First-principles data

formula	symmetry	expt.	theory	result
BaAgP	I4$_{1}$md	-	HSE06	theoretical least direct gap 0.84 eV; theoretical band gap with spin-orbit coupling 0.84 eV
C$_{30}$H$_{32}$N$_{2}$	P-1	-	HSE06	theoretical least direct gap 4.77 eV; theoretical band gap with spin-orbit coupling 4.73 eV
C$_{16}$H$_{28}$N$_{2}$O$_{5}$S	P1	-	r2SCAN+rVV10	theoretical least direct gap 5.04 eV
Sr$_{3}$AsBrCl$_{2}$	P4/mmm	-	r2SCAN+rVV10	theoretical least direct gap 1.78 eV
Ag2CdSiO4	I-4	-	HSE06	theoretical least direct gap 2.22 eV; theoretical band gap with spin-orbit coupling 1.23 eV
TlIn$_{4}$S$_{5}$Br	P2$_{1}$/m	-	r2SCAN	theoretical least direct gap 1.78 eV; theoretical band gap with spin-orbit coupling 1.66 eV
CsCeS$_{2}$	R-3m	-	HSE06	theoretical least direct gap 2.83 eV
RbKNaCl3	P21/m	-	HSE06	theoretical least direct gap 6.02 eV; theoretical band gap with spin-orbit coupling 6.01 eV
C6H12O	Pc	-	HSE06	theoretical least direct gap 7.23 eV; theoretical band gap with spin-orbit coupling 7.16 eV
MgBr$_{2}$·4H$_{2}$O	P2$_{1}$/c	-	r2SCAN+rVV10	theoretical least direct gap 5.13 eV
Ba$_{2}$FeInO$_{5}$	Imma	-	HSE06	theoretical least direct gap 3.12 eV
AgNbO$_{3}$	Cmcm	AgNbO3 (Pbcm): band gap = 2.8 eV (polycrystal, UV-vis absorption); AgNbO3 (phase not stated): band gap = 2.86 eV	GW (G0W0 from r2SCAN)	theoretical least direct gap 2.43 eV; quasiparticle weight at valence top 0.74; quasiparticle weight at conduction bottom 0.78; theoretical band gap with spin-orbit coupling 2.37 eV; theoretical least direct gap with spin-orbit coupling 2.37 eV
K2YPuO6	Fm-3m	-	HSE06	theoretical least direct gap 3.19 eV
Tl$_{4}$V$_{3}$F$_{10}$	I4/mmm	-	HSE06	theoretical least direct gap 2.05 eV; theoretical band gap with spin-orbit coupling 1.83 eV
Cs$_{2}$NaCoH$_{6}$	P-3m1	-	r2SCAN	theoretical least direct gap 2.39 eV
RbKHgO	Imm2	-	HSE06	theoretical least direct gap 1.76 eV; theoretical band gap with spin-orbit coupling 1.19 eV; theoretical least direct gap with spin-orbit coupling 1.75 eV